First-principles data

DFT-r2SCAN gives RuOsGa2Al2 (P4/mmm) a total magnetic moment per atom of 0.0 Bohr magnetons per atom. DFT-r2SCAN predicts that Ba4Bi3SnO12 (Im-3m) has a calculated band-gap energy of 0.0 eV. r²SCAN+rVV10 predicts that WBSe3 (P-3m1) has a heat of formation of -0.5 eV atom⁻¹. r²SCAN+DMFT at 600 K with no U on the anions gives Sc8Hf3TaN12 (P63/mmc) a ∫σ_DMFT(ω)dω/∫σ_band(ω)dω for ħω below 0.5 eV of 100 %, a visible light transmittance of a 10 nm film (DMFT) of 67 %, an α_sol (flat metal surface, DMFT) of 54 %, a DMFT absorption coefficient at 633 nm of 27.9 per μm, a 633 nm optical reflectivity within DMFT of 28 % and a band gap in the paramagnetic state (DMFT optics) of 0.0 eV. DFT-r2SCAN predicts that Ba2AuInO4 (P4/mmm) has a calculated band-gap energy of 2.0 eV. DFT-r2SCAN predicts that a (10-1)-oriented Cu2Mg2Hg3CdGa2Te10 surface (C2) has a surface energy per unit area of 0.3 J m-2. r²SCAN+U gives AgFePtO4 (P2/m) a shear modulus μ of 25 GPa and a tensile modulus of 69 GPa. derived from AMSET without the carriers' screening of phonons (r²SCAN's bands fitted to HSE06's, with spin-orbit coupling), and from the phonons' Boltzmann equation (r²SCAN) gives Cu4MgNb2Te8 (C222) (temperature: 300) a peak p-type ZT at 600 K with the lattice thermal conductivity scaled from 300 K of 0.55. DFT-r2SCAN predicts that SrCuSF (P4/nmm) has a heat of formation of -2.3 eV atom⁻¹. DFT-PBEsol gives Ti5O3N4 (C2/m) a total magnetic moment per atom of 0.0 Bohr magnetons per atom. DFT-r2SCAN gives Sc8N7 (P-3m1) (remark: the magnetic order is undecided) a maximum local magnetic moment of 0.10 μ_B, a magnetisation μ_0M of 0.04 T and an unsigned degree of spin polarisation at E_F of 32 %. DFT-r2SCAN predicts that NbRuSn (F-43m) has a bulk modulus B_0 of 168 GPa. DFT-r2SCAN predicts that GaSiO3 (P-31m) has a heat of formation of -2.5 eV atom⁻¹. Boltzmann equation in PET-MAD, on a structure that the potential relaxed and DFT didn't predicts that BaMgPt2O6 (Cmcm) (temperature: 300) has a Tr(κ_L)/3 at 300 K (BTE, ML interatomic potential) of 11.85 W/(m·K), a maximum directional lattice thermal conductivity κ_lat at T = 300 K (BTE with MLIP force constants) of 16.35 W/(m·K), a lowest principal lattice thermal conductivity (LTC) at 300 K from a phonon BTE calculation with a machine learning potential (MLP) of 4.18 W/(m·K), a ratio of largest to smallest principal lattice thermal conductivity at 300 K from the phonon Boltzmann equation with a machine-learnt potential of 3.92, an average lattice thermal conductivity without isotope scattering at 300 K from the Boltzmann transport equation with a machine-learned interatomic potential of 12.03 W/(m·K) and a mean relative phonon linewidth at 300 K (BTE, machine-learning potential) of 0.98 %. DFT-r2SCAN gives Al2TiO5 (C2/m) a heat of formation of -3.1 eV atom⁻¹. Experiment gives Al2TiO5 (Cmcm) a formation enthalpy of -629.9 kcal/mol (298 K). DFT-r2SCAN predicts that ThNiSn (P63mc) has a mean atomic volume of 23 Å^3/atom. As measured, ThNiSn (F-43m) has a volume of 23.35 Å³/atom (diffraction). DFT-r2SCAN gives Nd3Au3As4 (I-43d) (remark: 4f moments left out) a total magnetic moment per atom of 0.0 Bohr magnetons per atom. DFT-r2SCAN predicts that LaMgIO6 (P312) (temperature: 300) has a largest principal value of the r2SCAN BTE lattice thermal conductivity tensor at 300 K of 6.39 W/(m·K), a r2SCAN-BTE orientationally averaged lattice thermal conductivity at 300 K in the isotopically pure limit of 6.36 W/(m·K), a four-phonon (4ph) share of scattering among the phonons responsible for heat transport at 300 K from the Peierls–Boltzmann equation in r2SCAN of 3.8 %, a κ-weighted median phonon MFP (r2SCAN, BTE, 300 K) of 29.8 nm, a κ_L along a at 300 K (BTE, r2SCAN) of 6.39 W/(m·K) and a b-axis κ_l at T = 300 K obtained by solving the BTE with the r²SCAN functional of 6.39 W/(m·K). DFT-r2SCAN gives the (101) surface of AgAlSi2As4 (I-42m) a surface energy per unit area of 0.6 J m-2. DFT-PBEsol predicts that Zr4B6S (P63/mmc) has a mean atomic volume of 11 Å^3/atom. DFT-r2SCAN gives ZnBeS2 (I-42d) a crystallographic density D_x of 3.42 g/cm3, an energy above the lowest-energy combination of other phases of 13 meV atom⁻¹ and an energy of cohesion of 3.88 eV atom⁻¹. DFT-HSE06 gives Na6Ni3Si46 (Pm-3) a crystallographic density D_x of 2.50 g/cm3 and an energy above the lowest-energy combination of other phases of 59 meV atom⁻¹. DFT-r2SCAN predicts that Ba3Sr2Co2N4 (P21/c) has a shear modulus μ of 21 GPa and a tensile modulus of 55 GPa. DFT-r2SCAN gives a (01-12)-oriented Re3B surface (R-3c) a surface energy per unit area of 2.4 J m-2. r²SCAN+rVV10 gives Os2PoTe3 (R-3) a shear modulus μ of 93 GPa and a tensile modulus of 228 GPa. DFT-r2SCAN predicts that Hf3RuOs2 (P4/mmm) has a heat of formation of -0.8 eV atom⁻¹. DFT-r2SCAN gives Sn4O7F (Imm2) a heat of formation of -1.8 eV atom⁻¹. DFT-r2SCAN predicts that a (201)-oriented Ti2ReB2 surface (P4/mbm) has a surface energy per unit area of 3.4 J m-2. Boltzmann equation in the hybrid HSE06 gives CuNb3O8 (P-1) (temperature: 300) an average κ_L at 300 K (HSE06, BTE) of 6.53 W/(m·K), a HSE06 Boltzmann-transport lattice thermal conductivity κ_l along the poorest-conducting direction at 300 K of 3.16 W/(m·K), an anisotropy factor κ_lat(max)/κ_lat(min) at T = 300 K from the BTE with the HSE06 hybrid functional of 2.92, a HSE06-BTE average phonon linewidth normalized by frequency at 300 K of 2.10 % and a wave-like tunneling fraction of κ_L at 300 K from the Boltzmann transport equation with HSE06 of 8.42 %. DFT-r2SCAN gives Zn4In5RhV2O18 (C2/m) a heat of formation of -1.9 eV atom⁻¹. DFT-r2SCAN gives a (10-12)-oriented ZrTa3NbN6 surface (P6322) an E_vac − E_F of 3.4 eV. DFT-PBEsol predicts that a (0001)-oriented Ni4Be5Si2 surface (P-3m1) (spin-restricted) has a surface energy per unit area of 1.8 J m-2.